1. Sc2S2Se (space group R-3m): r2SCAN+D3(BJ) (remark: without LO-TO splitting) highest optical phonon frequency at Γ 357 cm-1
2. KNa2Au3P2 (space group R-3m), [1-100], [0001] shear strain component = +1.5%: HSE06 (remark: without LO-TO splitting) highest optical phonon frequency at Γ 360 cm-1
3. HfSn2O6 (space group P-31m), +2.4% uniaxial strain along [0001], other dimensions held: LC-ωPBE (remark: without LO-TO splitting) highest optical phonon frequency at Γ 736 cm-1
4. SrMg2Si2O7 (space group Imm2): r2SCAN (remark: without LO-TO splitting) highest optical phonon frequency at Γ 885 cm-1
5. HgS (space group R3m): PBEsol (remark: without LO-TO splitting) highest optical phonon frequency at Γ 280 cm-1 [measured: HgS (P3121): highest zone-centre phonon 342 cm⁻¹ (Raman and infrared spectroscopy)]
6. BaZnO2 (space group Cmcm), +2% biaxial strain in the (010) plane: PBEsol (remark: without LO-TO splitting) highest optical phonon frequency at Γ 615 cm-1
7. BaSrAgGe (space group R3m): PET-MAD-S 1.6 (machine-learned potential) (remark: without LO-TO splitting) highest optical phonon frequency at Γ 170 cm-1
8. Gd3GaO (space group Pm-3m): PBEsol (remark: not the ground state; without LO-TO splitting) highest optical phonon frequency at Γ 421 cm-1
9. MgHfRuCu (space group F-43m): HSE06 (remark: without LO-TO splitting) highest optical phonon frequency at Γ 288 cm-1
10. ZrSe2I2 (space group C2/m), +2% biaxial strain in the (001) plane: r2SCAN+D3(BJ) (remark: without LO-TO splitting) highest optical phonon frequency at Γ 320 cm-1
11. ordered SiZr0.5Ti0.5O4 (space group Imm2): PBEsol (remark: without LO-TO splitting) highest optical phonon frequency at Γ 883 cm-1
12. HgO (space group P3221): MACE-MPA-0+D3(BJ) (machine-learned potential) (remark: without LO-TO splitting) highest optical phonon frequency at Γ 553 cm-1